theta-TaN [P6̄m2, No. 187], under biaxial strain of -1.2% in the (101̄0) plane by r2SCAN => lattice constant c 2.850 Å, density 15.30 g/cm³, mean distance to the nearest neighbour 2.206 Å, shortest distance from Ta to its first shell of neighbours 2.206 Å, longest distance from Ta to its first shell of neighbours 2.221 Å, strain normal to the (10-10) plane 0.649 % [experiment: unstrained TaN (P-6m2): a = 2.938, c = 2.883 Å (diffraction); unstrained TaN (ε, hexagonal B35): density 14.3 g/cm³]
Rb₃RhO₄ [I4/mmm, No. 139] by HSE06 => computed band gap 1.05 eV